{"formula": "Sr3VPO8", "sg": "R3m", "xc": "PBEsol", "energy of formation [eV/atom]": -2.95}
{"formula": "La2PdGe", "sg": "Amm2", "xc": "r²SCAN+SOC", "volume [Å³/atom]": 26.8}
{"formula": "YSF", "sg": "P-6m2", "experiment": "YSF (P63/mmc): volume = 19.88 Å³/atom (diffraction)", "xc": "HSE06", "volume [Å³/atom]": 16.7}
{"formula": "Si4C3Ge", "sg": "P-43m", "xc": "r2SCAN", "remark": "doubtful: the k-mesh, or the interpolation on it, may be too coarse", "density of states within about 0.2 eV of the Fermi level [states/eV per atom]": 0.112}
{"formula": "InSn7", "sg": "I-42m", "xc": "AM05", "energy of formation [eV/atom]": 0.00}
{"formula": "CaMo2O5", "sg": "P21/m", "xc": "PET-MAD-S 1.6 (machine-learned potential)", "remark": "without LO-TO splitting", "top optical phonon [cm-1]": 809}
{"formula": "Rb2CaMgAs2", "sg": "P-4m2", "xc": "vdW-DF-cx", "energy of formation [eV/atom]": -0.88}
{"formula": "Rb2ThAu2Se4", "sg": "C2/m", "xc": "r²SCAN+SOC", "energy of formation [eV/atom]": -1.21}
{"formula": "Sc2S3", "sg": "R-3c", "xc": "r2SCAN", "volume [Å³/atom]": 21.2}
{"formula": "Sc5AlN6", "sg": "P2/m", "xc": "LDA", "volume [Å³/atom]": 10.4}
{"formula": "Rb2NaZnF6", "sg": "Fm-3m", "xc": "PBEsol", "remark": "without LO-TO splitting", "top optical phonon [cm-1]": 442}
{"formula": "SnGeMoSiO6", "sg": "R3", "xc": "rVV10", "computed band gap [eV]": 0.00}